3R-AgCrO2: calculated and measured properties

Volume: experiment: 11.90 Å³/atom (diffraction) | calculated: SevenNet-l3i5 (machine-learned potential) 12.65 Å³/atom; GGA-PBE 12.13 Å³/atom; r2SCAN+U 12.02 Å³/atom; r2SCAN meta-GGA 11.89 Å³/atom; r2SCAN+U+rVV10 11.82 Å³/atom; r2SCAN+rVV10 11.75 Å³/atom; rSCAN 11.97 Å³/atom; GGA-PBEsol 11.73 Å³/atom
Band gap: experiment: 1.68 eV | calculated: r2SCAN+U 2.04 eV; r2SCAN+U+rVV10 1.93 eV; r2SCAN meta-GGA 1.61 eV; WC 0.42 eV; GGA-PBEsol 0.00 eV; GGA-PBE 0.00 eV; G0W0@HSE06 3.43 eV; GW (G0W0@r2SCAN) 2.48 eV; rSCAN 1.30 eV; r2SCAN+rVV10 1.61 eV; PBE0 3.51 eV; HSE06 hybrid DFT 2.99 eV
Lattice constant c: experiment: 18.51 Å (diffraction); 18.511 Å | calculated: r2SCAN meta-GGA 18.56 Å; GGA-PBEsol 20.87 Å